DFT results

TiMo5 (Cmmm, No. 65) by r2SCAN+rVV10 -> theoretical bandgap energy 0.0 eV
ScAlN2 (P4/mmm, No. 123), +2.4% biaxial strain in the (001) plane, other dimensions held by DD-r2SCANH -> theoretical bandgap energy 1.9 eV
Rb3At2IBr3Cl3 (Cm) by M11 -> theoretical bandgap energy 7.5 eV
Sn3S4Se2 (P3m1, No. 156) by DD-RSH-CAM -> theoretical bandgap energy 1.8 eV
yttrium sulfide (C2/c, No. 15), on the lattice of Sc2S3 by AM05 -> theoretical bandgap energy 0.9 eV [observed: unstrained Y2S3 (monoclinic, P21/m): band gap = 2.58 eV]
cadmium hafnate (Cmcm, No. 63), on the lattice of CaHfO3 by DD-r2SCANH -> theoretical bandgap energy 4.8 eV
La6Tl4AlGa (C2/m, No. 12) by r²SCAN -> theoretical bandgap energy 0.0 eV
H2CdO2 (Cm), +1% biaxial strain in the (001) plane by evGW@r2SCAN -> theoretical bandgap energy 4.5 eV [observed: H2CdO2 (P-3m1): band gap = 4.45 eV (nanostructure, 40 nm, optical absorption)]
monoclinic barium bismuthate (C2/m, No. 12), +2% biaxial strain in the (001) plane by HSE12s -> theoretical bandgap energy 1.0 eV
InGaS2 (Pmn21, No. 31), -0.8% uniaxial strain along [010] by HSE06 -> theoretical bandgap energy 2.9 eV
Sr3Ca5N4F4 (Cm, No. 8) by DD-r2SCANH -> theoretical bandgap energy 3.5 eV
ZrIr2Pt (P4/mmm, No. 123) by r²SCAN -> theoretical bandgap energy 0.0 eV
rock salt calcium telluride, -2.4% biaxial strain in the (001) plane by GW (G₀W₀@PBE) -> theoretical bandgap energy 2.6 eV [observed: unstrained CaTe (Fm-3m): optical gap = 4.1 eV]
SrMoF6 (I4/m, No. 87), +2% uniaxial strain along [110] by r²SCAN (remark: doubtful: the cells may differ in a second way, such as a distortion that only some of them made, so their differences needn't come from the stated change) -> theoretical bandgap energy 0.6 eV
Pd2In3 (P-3m1, No. 164) by WC -> theoretical bandgap energy 0.0 eV
Al2NP (R3m, No. 160), -1.5% biaxial strain in the (0001) plane by N12 -> theoretical bandgap energy 0.0 eV
Cd4ZnS5 (I-4m2, No. 119) by B1WC -> theoretical bandgap energy 2.1 eV
Zn4InGaO7 (P63/mmc, No. 194), -2.4% biaxial strain in the (0001) plane by PBEsol -> theoretical bandgap energy 0.9 eV [observed: Zn4InGaO7 (amorphous): optical gap = 2.85 eV (298 K, nominal target composition, film Zn content differs, Tauc plot)]
epsilon-InSe (P-6m2), +1.5% uniaxial strain along [11-20] by RS-DDH -> theoretical bandgap energy 1.1 eV [observed: unstrained InSe (P-6m2): band gap = 1.31 eV (4 K, near-band-edge photoluminescence peak)]
Na3InP2 (Ibam, No. 72) by HSE06 -> theoretical bandgap energy 1.5 eV [observed: Na3InP2 (P21/c): band gap = 1.37 eV (powder, UV-Vis reflectance)]
RbZnAlBr6 (P312, No. 149) by HSE06 -> theoretical bandgap energy 4.7 eV
rock salt cadmium sulfide (Fm-3m, No. 225), -1% uniaxial strain along [111] by HSE06 -> theoretical bandgap energy 0.9 eV [observed: unstrained CdS (phase not stated): band gap = 2.4 eV (bulk crystal)]
Sc3InN4 (Pmmm, No. 47), -1.2% biaxial strain in the (010) plane by HSE06 -> theoretical bandgap energy 1.8 eV
Sc2HfO2 (Immm, No. 71), on the lattice of Sc2HfN2 by HSE06 -> theoretical bandgap energy 0.0 eV